PET-OMAD-S+D3(BJ) (machine-learned potential) predicts that Na2BaSiTe4 in I-42m has a volume per atom of 31.8 Å^3/atom.

HSE06 hybrid DFT predicts that Pt5SnSb in P4/mmm has a volume per atom of 17.4 Å^3/atom.

AM05 predicts that TiAu in P4/mmm has a volume per atom of 16.2 Å^3/atom. Experimentally, TiAu (Pm-3m) has a volume of 17.23 Å³/atom (diffraction).

GFN1-xTB (tight binding) gives δ′-Ti2N in I41/amd a volume per atom of 12.2 Å^3/atom. Experimentally, it has a volume of 12.58 Å³/atom (diffraction).